DFT results

Within Boltzmann equation in the hybrid HSE06, Sr2ZrO4 [P4_2/ncm, no. 138] (temperature: 300) is found to have an orientationally averaged κ_ph at room temperature from the BTE with HSE06 force constants of 1.84 W m-1 K-1, a lattice contribution to the thermal conductivity at room temperature, minimized over direction (Boltzmann equation, HSE06 hybrid functional) of 1.15 W m-1 K-1, a lattice thermal conductivity anisotropy ratio κ_max/κ_min at room temperature (BTE, HSE06) of 1.90, a phonon ⟨Γ/ω⟩ at room temperature (HSE06, BTE) of 6.34 % and a relative coherence contribution to the lattice thermal conductivity at room temperature (BTE, HSE06) of 35.52 %.
SbSiTe3 [R-3, no. 148] was studied in HSE06, on the structure from r2SCAN+rVV10, of the electrons alone, at long wavelengths, where its refractive index n (HSE06) equals 3.857 and its Δn (HSE06) equals 1.055.
KBa4Bi3O [I4/mcm, no. 140] was studied in r2SCANh, where its static dielectric constant ε_0 equals 15.2.
CdBeTe2 [I-42d, no. 122] was studied in r2SCAN+rVV10, where its magnetization M equals 0.00 μ_B/atom.
Within strained cells' stresses (r2SCAN), Sc2SeS2 [Fddd, no. 70] (temperature: 300, bands: hse06, carriers: holes, doping: 19) is found to have an AMSET input longitudinal modulus of 112 GPa.
β-Y2Si2O7 was studied in Boltzmann equation in r2SCAN, where its off-diagonal share of the lattice thermal conductivity at room temperature from r2SCAN Boltzmann transport equals 3.61 %, its ratio of maximum to minimum directional lattice thermal conductivity at room temperature from the Boltzmann transport equation with the r2SCAN functional equals 1.68, its lowest principal lattice thermal conductivity at room temperature from the phonon Boltzmann equation with r2SCAN force constants equals 6.04 W m-1 K-1, its average relative linewidth ⟨Γ/ω⟩ at room temperature from the r2SCAN phonon Boltzmann equation equals 1.72 %, its isotropic average of the lattice thermal conductivity tensor at room temperature (Boltzmann transport, r2SCAN meta-GGA) equals 8.04 W m-1 K-1 and its r²SCAN κ_l,avg at room temperature and grain size d = 20 nm equals 3.59 W m-1 K-1. Experiment gives it a thermal conductivity of 5.4 W/(m K) (295 K).
Within r2SCAN, MgCd2S3 [Cmc21] is found to have a phonon thermal conductivity κ_ph in the direction where it is highest, from the Boltzmann equation with r2SCAN at room temperature of 7.38 W m-1 K-1.
Within r2SCAN+U, SnVO4 [Cmmm, no. 65] is found to have a volumetric mass density of 5.91 g/cm^3 and a signed distance to the hull of all other phases (positive above) of 27 meV/atom.
La3Cu2Ge4 [C2/m, no. 12] was studied in r2SCAN, where its bandwidth of hyperbolic dispersion equals 0.00 eV, its C* value in CIELAB colour space equals 2, its lightness index L* equals 72, its a* (redness/greenness) equals 2, its CIELAB yellow-blue coordinate b* equals 2 and its lowest principal plasma energy equals 1.58 eV.
ErSeI [Pmmn, no. 59] was studied in Boltzmann equation in r2SCAN+rVV10, where its off-diagonal share of the lattice thermal conductivity at room temperature from r2SCAN Boltzmann transport equals 2.06 %, its ratio of maximum to minimum directional lattice thermal conductivity at room temperature from the Boltzmann transport equation with the r2SCAN functional equals 7.32, its lowest principal lattice thermal conductivity at room temperature from the phonon Boltzmann equation with r2SCAN force constants equals 0.57 W m-1 K-1, its average relative linewidth ⟨Γ/ω⟩ at room temperature from the r2SCAN phonon Boltzmann equation equals 1.41 % and its isotropically averaged lattice contribution to the thermal conductivity at room temperature (vdW-corrected r2SCAN) equals 2.7 W m-1 K-1.
ZrNi3Zn9 [C2/m, no. 12] was studied in r2SCAN, where its r2SCAN resistivity of a square wire of width 8 nm at room temperature, including any spin-orbit correction equals 42.7 μΩ·cm, its electron Drude lifetime τ_D at room temperature from r2SCAN, with spin–orbit correction if any equals 12.8 fs, its r2SCAN Ziman electron-phonon resistivity at 77 K, SOC-corrected where applicable equals 5.01 μΩ·cm, its r2SCAN plasma energy including any spin-orbit correction equals 3.67 eV, its relative increase in electron-phonon resistivity with temperature at room temperature in r²SCAN (spin-orbit correction included, if any) equals 0.354 % per K and its resistivity anisotropy ρ_max/ρ_min equals 1.28.
Within r2SCAN, Ba2Au3 [Cmcm, no. 63] is found to have a V/N of 30.9 Å^3/atom.